According to r2SCAN, a neutral O vacancy defect in Nb4Al4Sr7NaO24 (#215) has a total magnetic moment change ΔM upon vacancy formation of 0.00 μ_B.
At the PBEsol level, Ir3Zr3SiP2 (#189) shows an incompressibility of 234 GPa.
At the r2SCAN+rVV10 level, the (0001) face of TiTe2 (titanium(IV) telluride) (#165) shows an E_vac − E_F of 5.00 eV. When TiTe2 (1T-CdI2 type, P-3m1) is measured, the work function is 5.5 eV ((001) face, very-low-energy electron diffraction).
According to r2SCAN, Co2FeTi (#123) has an E_form of -0.26 eV atom⁻¹.
At the r2SCAN level, interstitial H in BeAl2O4 (Pnma) shows an E_bind (single H interstitial) of -3.70 eV, a relaxation volume of one H interstitial of 2.9 Å^3 and a change in total magnetic moment of the cell on adding one H atom of 1 μ_B.
At the PBEsol level, Ta4RePt2 (I4/mmm) shows an incompressibility of 258 GPa.
At the r2SCAN level, Ir5Fe3 (#65) shows a shear modulus μ of 140 GPa and a modulus of elasticity of 360 GPa.
According to r2SCAN, Zr3Te4 (P63/m) has a net magnetization of 0.00 μ_B/atom.
According to HSE06, TlGe2PH4Cl6 (#4) has a computed energy band gap of 4.03 eV.
According to PBEsol, NbZrLiN3 (#63) has a net magnetization of 0.00 μ_B/atom.
According to r2SCAN, GaMn5B2(105) (#140) has a specific surface energy of 1.93 J m-2.
At the r2SCAN level, TaAcO4 (#36) shows an incompressibility of 147 GPa.